First-principles data

Ba5V5O14 (#164) by DFT (PBEsol) → D(E) averaged from about 0.4 eV below to about 0.4 eV above EF 0.395 states/eV per atom, electron spin polarization in an energy window around EF 49.67 %, largest on-site spin moment 1.111 μB
Sr8AgN4 (R-3m) by DFT (r2SCAN) → D(E) averaged from about 0.4 eV below to about 0.4 eV above EF 0.240 states/eV per atom
Mn2Pd3Ag4Au2 (#12), no spin by DFT (PBEsol) → D(E) averaged from about 0.4 eV below to about 0.4 eV above EF 1.496 states/eV per atom, ΔE vs. FM start 1890 meV per Mn atom
TaSeS (R3m), R3m order with 30% unlike pairs by rev-vdW-DF2 → D(E) averaged from about 0.4 eV below to about 0.4 eV above EF 0.652 states/eV per atom, configurational energy relative to the ordered R3m structure containing 15% unlike pairs -1.511 meV/atom
IrGe4 (P3121), +1% uniaxial strain along [11-20] by DFT (PBEsol) → D(E) averaged from about 0.4 eV below to about 0.4 eV above EF 0.248 states/eV per atom, elastic strain energy 0.712 meV/atom, uniaxial stress (+ tensile, − compressive) 1.336 GPa
Sn2P3O10 (Cm), on the lattice of Pb2P3O10 by DFT (PBEsol) (remark: doubtful: the average over energy may be far from the value at the Fermi level itself, and can even change the other way) → D(E) averaged from about 0.4 eV below to about 0.4 eV above EF 0.222 states/eV per atom
Cs2MoI3Br3 (#164), -1% biaxial strain in the (0001) plane by DFT (PBEsol) → D(E) averaged from about 0.4 eV below to about 0.4 eV above EF 0.423 states/eV per atom, electron spin polarization in an energy window around EF 88.86 %, largest on-site spin moment 1.676 μB, elastic strain energy 0.877 meV/atom, average in-plane normal stress (+ tensile, − compressive) -0.375 GPa
W4BC (#13), -0.75% biaxial strain in the (100) plane by DFT (PBEsol) → D(E) averaged from about 0.4 eV below to about 0.4 eV above EF 0.434 states/eV per atom, elastic strain energy 2.423 meV/atom, average in-plane normal stress (+ tensile, − compressive) -3.841 GPa
CoAg7 (#139) by DFT (r2SCAN) (remark: doubtful) → D(E) averaged from about 0.4 eV below to about 0.4 eV above EF 0.318 states/eV per atom
TiCr2AlC2 (P63/mmc), at 5 GPa by hybrid DFT (HSE06) → D(E) averaged from about 0.4 eV below to about 0.4 eV above EF 0.278 states/eV per atom, electron spin polarization in an energy window around EF 26.37 %, largest on-site spin moment 2.091 μB
Pd9InSn2 (#123) by DFT (PBEsol) → D(E) averaged from about 0.4 eV below to about 0.4 eV above EF 0.625 states/eV per atom
Mn4FeRu3Ni4In4 (#215) by AM05 → D(E) averaged from about 0.4 eV below to about 0.4 eV above EF 0.912 states/eV per atom, electron spin polarization in an energy window around EF 13.85 %, largest on-site spin moment 3.311 μB
MoCoGe (Pnma), on the lattice of NbCoGe by DFT (PBEsol) → D(E) averaged from about 0.4 eV below to about 0.4 eV above EF 0.946 states/eV per atom
TaV2Ti2Si10 (#139) by DFT (r2SCAN) → D(E) averaged from about 0.4 eV below to about 0.4 eV above EF 0.463 states/eV per atom
Co3P2O8 (#64) by DFT (PBEsol) → D(E) averaged from about 0.4 eV below to about 0.4 eV above EF 0.500 states/eV per atom, electron spin polarization in an energy window around EF -97.36 %, largest on-site spin moment 2.591 μB; vs measured: Co3P2O8 (P21/c): ordered moment 3.77 μB (single crystal, for Co, 4.2 K, single-crystal neutron diffraction)
Ca3LaRh4Sn8 (Cm) by DFT (PBEsol) → D(E) averaged from about 0.4 eV below to about 0.4 eV above EF 0.413 states/eV per atom